Calculated properties

We ran PET-OMat-S (machine-learned potential) on TaAg8 (I4/mmm) (ε_biax = +0.8% in the (001) plane) and found that its cell volume per atom is 17.9 Å³ per atom.
When FeCoPd (Pnma) is calculated with PET-OMat-S (machine-learned potential), the cell volume per atom is 12.2 Å³ per atom.
We ran PET-MAD-S 1.6 (machine-learned potential) on In3Al2N2P3 (R3m) (-2% biaxial strain in the (0001) plane) and found that its cell volume per atom is 18.7 Å³ per atom.
When CdAc2O4 (I4/mmm) is calculated with DFT (PBEsol), the cell volume per atom is 16.5 Å³ per atom.
We ran rev-vdW-DF2 on GeSi4C7 (Amm2) and found that its cell volume per atom is 13.4 Å³ per atom.
When LaYSiN2O2 (P3m1) is calculated with HSE06 hybrid DFT, the cell volume per atom is 16.5 Å³ per atom.
We ran r2SCAN+D3(BJ) on ZrICl (P-1) and found that its cell volume per atom is 27.5 Å³ per atom.
When CrWB8 (Pmn21) (under 8 GPa) is calculated with DFT (PBEsol), the cell volume per atom is 7.7 Å³ per atom.
When IrCuO4 (Cmmm) is calculated with MACE-MPA-0 (machine-learned potential), the cell volume per atom is 10.9 Å³ per atom.
When Ga2B2NAs3 (Amm2) is calculated with vdW-DF3-opt1, the cell volume per atom is 15.3 Å³ per atom.
We ran PET-OMat-S (machine-learned potential) on W2PtCo2Si4 (P3m1) and found that its cell volume per atom is 14.9 Å³ per atom.
When Ti5Al2C3 (R-3m) (-1% biaxial strain in the (11-20) plane) is calculated with SevenNet-l3i5 (machine-learned potential), the cell volume per atom is 13.1 Å³ per atom.
We ran r2SCAN meta-GGA on ordered Zn0.5Cd0.5GeP1.5As0.5 (P1) and found that its cell volume per atom is 21.8 Å³ per atom.
When NaCl-type HgSe (under 6 GPa) is calculated with optB88-vdW, the cell volume per atom is 22.4 Å³ per atom. When HgSe (F-43m) at ambient pressure is measured, the volume is 27.98 Å³/atom (diffraction).
We ran BLYP on BaPbTi2O6 (Amm2) (+0.8% uniaxial strain along [010]) and found that its cell volume per atom is 14.2 Å³ per atom.
We ran r2SCAN+D3(BJ) on C2ZnN2 (I-42d) (at 12 GPa) and found that its cell volume per atom is 12.4 Å³ per atom.
When Y2BiO2 (I4/mmm) (under 7.5 GPa) is calculated with DFT-LDA, the cell volume per atom is 17.7 Å³ per atom.
When Li2HgSnS2Se2 (Fmm2) is calculated with BEEF-vdW, the cell volume per atom is 25.4 Å³ per atom.
We ran BEEF-vdW on NaCuSe (P63/mmc) and found that its cell volume per atom is 21.0 Å³ per atom. In experiments on NaCuSe (P4/nmm), the volume is 19.11 Å³/atom (diffraction).
When TaCo5 (P-62m) is calculated with SevenNet-l3i5 (machine-learned potential), the cell volume per atom is 11.8 Å³ per atom.
We ran DFT (PBEsol) on TiRuAl2 (F-43m) and found that its cell volume per atom is 14.1 Å³ per atom.
When Yb2AgAuIn4 (Amm2) is calculated with r2SCAN meta-GGA, the cell volume per atom is 23.3 Å³ per atom.
We ran PET-OMat-S (machine-learned potential) on LaGdNi4Ga2 (P-6m2) and found that its cell volume per atom is 17.6 Å³ per atom.
We ran SevenNet-l3i5 (machine-learned potential) on BaPbSc4O8 (Pm) and found that its cell volume per atom is 19.0 Å³ per atom.